## Ni₃VSe₄ (P4̄2m, #111), -1% (001) biaxial strain
PBEsol results
atomic volume: 18.0 Å3/atom

## Al₄Ni (I4/m, #87), +2.4% biaxial strain parallel to (001), zero out-of-plane strain
LDA results
average DOS within approximately ±0.2 eV of the Fermi level: 0.429 states/eV per atom

## Sc₄ZnMgSe₈ (F4̄3m, #216)
r2SCAN results
a: 11.10 angstrom
ρ: 4.382 g/cc
mean distance to the closest neighbouring atom: 2.567 angstrom

## Sr3Ta2TiO9 (P-3m1)
PBEsol results
formation energy from the elements: -3.11 eV per atom

## Fe6InSb (P4/mmm), +1.2% biaxial strain in the (001) plane
r2SCAN results
average DOS within approximately ±0.2 eV of the Fermi level: 0.409 states/eV per atom
degree of spin polarisation around EF: -21.34 %
highest spin magnetic moment among all atomic sites: 2.855 Bohr magnetons
μ_orb of the most magnetic element: 0.057 Bohr magnetons
strain energy Es: 1.955 meV per atom
mean in-plane normal stress in the tension-positive convention: 1.661 GPa

## Al₆Nb (C2/m, #12), -1.6% uniaxial deformation along [001]
r2SCAN results
atomic volume: 16.2 Å3/atom

## ZnBaSi (P6₃/mmc, #194), +1.2% (101̄0) biaxial strain
PBEsol results
atomic volume: 26.3 Å3/atom
experimental value: unstrained ZnBaSi (P63/mmc): volume 26.90 Å³/atom (diffraction)

## Ni5In2Sn (I4/mmm)
SCAN results
remark: doubtful: it includes the strain energy of another functional's geometry
formation energy from the elements: -0.01 eV per atom

## W₅Ti₂ (C2/m, #12)
r2SCAN+SOC results
average DOS within approximately ±0.2 eV of the Fermi level: 0.778 states/eV per atom

## ScAuAl (P-62c), +0.8% biaxial strain in the (10-10) plane
HSE06 results
remark: doubtful: the k-mesh, or the interpolation on it, may be too coarse
strain energy Es: 1.297 meV per atom

## MgZn5S3Te3 (P3m1)
LDA results
effective mass of electrons: 0.11 m₀

## BiSnAs₂ (R3m, #160)
BEEF-vdW results
average DOS within approximately ±0.2 eV of the Fermi level: 0.557 states/eV per atom
avg. Fermi velocity vF: 5.182 10⁵ m/s

## Zn₃BeSe₄ (P4̄3m, #215), +3% uniaxial deformation along [001]
HSE06 results
atomic volume: 21.7 Å3/atom

## Pd₂Ba₂TeSeO₁₂ (C2, #5), in the unit cell of Ca₂Pd₂TeSeO₁₂
HSE03 results
calculated minimum vertical band gap: 3.173 eV
hole eff. mass (directional harmonic avg.): 1.816 m₀

## Mo₂TaCN₂ (P3m1, #156)
PBEsol results
atomic volume: 10.3 Å3/atom

## Pt2Al3 (P-3m1)
BLYP results
average DOS within approximately ±0.2 eV of the Fermi level: 0.185 states/eV per atom

## RhMn₃ (P4̄m2, #115), [001], [110] shear strain component = +3.6%
r2SCAN results
average DOS within approximately ±0.4 eV of the Fermi level: 0.641 states/eV per atom
highest spin magnetic moment among all atomic sites: 3.331 Bohr magnetons
experimental value: unstrained RhMn3 (Pm-3m): ordered moment 3.6 μB (for Mn, 77 K, neutron powder diffraction)

## C3Si (Pmma), +3% biaxial strain in the (001) plane
r2SCANh results
atomic volume: 8.3 Å3/atom

## Cu3AgO4 (P2)
MACE-MPA-0 (machine-learned potential) results
bulk elastic modulus: 117 GPa

## cubic La2O3 (Ia-3)
PBEsol results
atomic volume: 17.9 Å3/atom
experimental value: volume 18.62 Å³/atom (diffraction)

## AlPd₅ (Pmmn, #59)
LDA results
average DOS within approximately ±0.4 eV of the Fermi level: 0.873 states/eV per atom

## AuSbO2 (R-3m)
SCAN results
atomic volume: 17.2 Å3/atom

## C₄Cl₆Ge₂O₄Ru (P2₁/c, #14)
optPBE-vdW results
remark: doubtful
effective mass of electrons: 6.10 m₀

## PdCoY₂C (P4/mmm, #123), +2% (001) biaxial strain
SevenNet-0 (machine-learned potential) results
strain energy Es: 10.04 meV per atom
mean in-plane normal stress in the tension-positive convention: 4.362 GPa

## Ir2BC3 (Fmm2)
HSE06 results
lowest ω_opt(Γ) (< 0 if imaginary): 87.55 cm⁻¹

## NbMoCdC (P-3m1)
PBEsol+DMFT results
largest paramagnetic-state d-shell local moment at long times: 0.141 Bohr magnetons
maximum short-time (τ = 0) d-shell moment: 1.761 Bohr magnetons
quasiparticle mass enhancement: 1.111

## TiZn₂Ag₄GeS₈ (C2, #5)
SevenNet-0 (machine-learned potential) results
atomic volume: 22.2 Å3/atom

## TiWSe₃Te (P3̄m1, #164)
SevenNet-l3i5 (machine-learned potential) results
remark: doubtful: it includes the strain energy of another functional's geometry
formation energy from the elements: -0.68 eV per atom

## Ni₃N₂ (R3̄c, #167), in the unit cell of Cr₃N₂
MS-PBEl results
average DOS within approximately ±0.2 eV of the Fermi level: 0.970 states/eV per atom

## VO₂ (Fm3̄m, #225)
PBEsol results
formation energy from the elements: -2.09 eV per atom
experimental value: V2O4 (P21/c): formation enthalpy -342 kcal/mol (298 K)

## Co₃Ta (R3̄m, #166)
SCAN results
average DOS within approximately ±0.4 eV of the Fermi level: 0.805 states/eV per atom

## BaBiO3 (Pm-3m)
PBEsol results
atomic volume: 16.5 Å3/atom
experimental value: BaBiO3 (C2/m): volume 16.42 Å³/atom (diffraction)